{"formula": "InGa4AlN6", "sg": "P3", "case": "-1.5% uniaxial strain along [0001]", "xc": "r2SCAN+D3(BJ)", "volume [Å³ per atom]": 11.8}
{"formula": "YCoZn₄", "sg": "F4̄3m, no. 216", "case": "at 7.5 GPa", "xc": "r²SCAN", "volume [Å³ per atom]": 14.3}
{"formula": "Ba₂HfSe₄", "sg": "I4/mmm, no. 139", "xc": "GGA-PBEsol", "volume [Å³ per atom]": 30.1}
{"formula": "In₃Al₃Se₂Te₄", "sg": "Cm, no. 8", "case": "+0.5% biaxial strain in the (001) plane", "xc": "r2SCAN+D3(BJ)", "volume [Å³ per atom]": 32.3}
{"formula": "Fe₅Ga₂Ge", "sg": "I4/mmm, no. 139", "xc": "GGA-PBEsol", "volume [Å³ per atom]": 11.4}
{"formula": "Cu₂AuIn", "sg": "P4/mmm, no. 123", "xc": "SCAN+rVV10", "volume [Å³ per atom]": 14.9}
{"formula": "Fr₂NaLiSe₂", "sg": "P4̄m2, no. 115", "xc": "GGA-PBEsol", "volume [Å³ per atom]": 31.6}
{"formula": "RuCo2NiAl4", "sg": "P4/mmm", "xc": "SevenNet-0 (machine-learned potential)", "volume [Å³ per atom]": 12.3}
{"formula": "KLaSn₂O₆", "sg": "P4/mmm, no. 123", "case": "-2.4% uniaxial strain along [100]", "xc": "SCAN", "volume [Å³ per atom]": 13.2}
{"formula": "Pt₄AsN₇", "sg": "R3, no. 146", "xc": "r²SCAN", "volume [Å³ per atom]": 10.6}
{"formula": "PdTaNbTe6", "sg": "Cm", "xc": "r2SCAN+rVV10", "volume [Å³ per atom]": 27.4}
{"formula": "Zr₄TiC₂Se", "sg": "P6̄m2, no. 187", "xc": "GGA-PBEsol", "volume [Å³ per atom]": 16.5}
{"formula": "ZnBe₂S₃", "sg": "Cc, no. 9", "xc": "MS-PBEl", "volume [Å³ per atom]": 16.2}
{"formula": "Ba₄Hg₂AsP₃", "sg": "P1, no. 1", "case": "P1 order with 44% unlike pairs", "xc": "r²SCAN", "volume [Å³ per atom]": 31.5}
{"formula": "VNbO₅", "sg": "P4/nmm, no. 129", "case": "-0.75% uniaxial strain along [100]", "xc": "rev-vdW-DF2", "volume [Å³ per atom]": 13.4}
{"formula": "BeSe₂", "sg": "Pnnm, no. 58", "case": "at 2 GPa", "xc": "GFN1-xTB (tight binding)", "volume [Å³ per atom]": 16.8}
{"formula": "C5H5NO3S", "sg": "P21/c", "case": "at 6 GPa", "xc": "r2SCAN+rVV10", "volume [Å³ per atom]": 8.0, "experiment": "C5H5NO3S (P21/c) at ambient pressure: volume 10.26 Å³/atom (298 K, diffraction)"}
{"formula": "RuRh₂In₃", "sg": "I4/mmm, no. 139", "case": "I4/mmm order with 67% unlike pairs", "xc": "GGA-PBEsol", "volume [Å³ per atom]": 16.2}
{"formula": "C₁₄H₁₂O₈S₄", "sg": "P1̄, no. 2", "case": "-2% biaxial strain in the (001) plane", "xc": "rVV10", "volume [Å³ per atom]": 10.8, "experiment": "unstrained C14H12O8S4 (P-1): volume 11.43 Å³/atom (100 K, diffraction)"}
{"formula": "NiMoF6", "sg": "R-3", "case": "-1.2% uniaxial strain along [0001]", "xc": "GGA-PBEsol", "volume [Å³ per atom]": 12.7}
{"formula": "CaPbTl₂Se₂Br₂", "sg": "R3m, no. 160", "xc": "r2SCAN+rVV10", "volume [Å³ per atom]": 31.7}
{"formula": "HfGe₇N₈O₄", "sg": "Imm2, no. 44", "xc": "HSE", "volume [Å³ per atom]": 13.5}
{"formula": "Sn₅Se₅S", "sg": "Cm, no. 8", "xc": "DFT-LDA", "volume [Å³ per atom]": 26.3}
{"formula": "stillwellite-type strontium borophosphate", "xc": "MACE-MPA-0 (machine-learned potential)", "volume [Å³ per atom]": 12.0, "experiment": "volume 11.54 Å³/atom (diffraction)"}